DFT results

Compound & Symmetry & Case & Functional & Remark & Average volume per atom [Å3/atom] & expt. \\
\hline
HgZnSe2 & R3m & - & r2SCAN & - & 26.0 & - \\
NiAs-type aluminum arsenide & - & (0001)-plane biaxial strain: +2% & r2SCAN & - & 18.6 & unstrained AlAs (F-43m): volume = 22.67 Å³/atom (diffraction) \\
InAl6BN8 & P3m1 & - & HSE06 & - & 10.4 & - \\
Fe$_6$N & P$\bar{3}$1m & - & SevenNet-l3i5 (machine-learned potential) & - & 10.8 & - \\
BaRu$_2$AsP & I4mm & - & PET-OMAD-S (machine-learned potential) & - & 20.0 & - \\
Zn$_7$Se$_6$Te & R3m & - & r2SCAN & - & 23.5 & - \\
ordered Sn$_{0.5}$Si$_{3.5}$C & Imm2 & - & rMS-RPBEl & - & 15.4 & - \\
U2PdC2 & I4/mmm & - & r2SCAN & doubtful & 15.9 & - \\